Calculated properties

| Crystal | Symmetry | System | Method | Remark | Result | experiment |
|---|---|---|---|---|---|---|
| TaRh4Al5 | P4/mmm | - | r²SCAN | - | E_f -0.99 eV/atom | - |
| CuInTe2 (copper indium telluride) | Pmn21 | - | HSE | - | calculated direct band gap 0.318 eV; directionally averaged hole effective mass (harmonic mean) 0.391 m_e | CuInTe2 (I-42d): band gap 0.95 eV; CuInTe2 (chalcopyrite, I-42d): hole mass 0.158 m_e (split-off, optical) |
| AlGeSb | R-3m | keeping the GaGeSb lattice | r²SCAN | - | mean nearest-neighbor separation 2.571 Å; average distance from the Al site to its 4 nearest neighbors 2.605 Å | - |
| PdRuF6 | R-3 | -0.5% biaxial strain in the (0001) plane | r²SCAN | doubtful: two programs disagree under PBEsol | magnetic moment per atom 0.00 μ_B/atom | - |
| TiMn2Ga | Fm-3m | - | GGA-PBEsol | doubtful | magnetic moment per atom 0.73 μ_B/atom | - |
| Zn3GaAlO6 (zinc gallium aluminum oxide) | R3m | - | MACE-MPA-0 (machine-learned potential) | - | atomic volume 11.3 Å^3/atom | - |
| Sr2Hf3O8 | C2/m | at 4.5 GPa | G0W0+BSE | - | E_B of the lowest-lying direct exciton 0.902 eV; first bright exciton energy E_X 6.121 eV; n(589 nm) with excitonic effects 1.936 | - |
| Ga3AlPAs3 | Pmm2 | +0.5% (001) biaxial strain | r2SCAN+D4 | - | static dielectric constant ε_0 12.1 | - |
| Sr2CaInO (strontium calcium indium oxide) | P4/mmm | - | HSE | - | atomic volume 26.7 Å^3/atom | - |
| rutile SnO2 | - | - | HSE | - | crystallographic density D_x 6.942 g/cm³; mean nearest-neighbor separation 2.059 Å; lattice parameter along the a axis 4.755 Å; cell length c 3.189 Å; shortest interatomic distance involving Sn 2.059 Å | density 6.9 g/cm³ (tetragonal), a = 4.738, c = 3.188 Å (rutile, 299 K, X-ray diffraction) |
| CaNb2O6 (calcium niobium oxide) | C2/m | -0.5% (001) biaxial strain | r²SCAN | - | static dielectric constant ε_0 14.6 | unstrained CaNb2O6 (Pbcn): static permittivity 22.8 (298 K, component 11, at 5-500 kHz) |
| MoP | P-6m2 | +1% biaxial strain in the (0001) plane | optB88-vdW | - | ρ_0λ within the basal plane 12.99 10⁻¹⁶ Ω m²; product of resistivity and electron mean free path along the c direction 9.262 10⁻¹⁶ Ω m²; energy relative to the unstrained structure 3.098 meV atom⁻¹; average in-plane stress (tensile positive) 3.538 GPa | - |
| InBiTe2 (indium bismuth telluride) | C2/m | - | GGA-PBEsol | - | calculated electronic band gap 0.00 eV | - |
| Mg2TiSnO6 | R3 | - | rigid-ion Morse (force field) | - | atomic volume 11.0 Å^3/atom | - |
| intermetallic MoCu3 | P63/mmc | - | BEEF-vdW | - | electronic DOS in a window of about ±0.2 eV centered on the Fermi energy 0.854 states/eV per atom | - |
| CaTi2O4 (calcium titanium oxide) | Cmcm | - | SOGGA11 | - | electronic DOS in a window of about ±0.4 eV centered on the Fermi energy 0.455 states/eV per atom | - |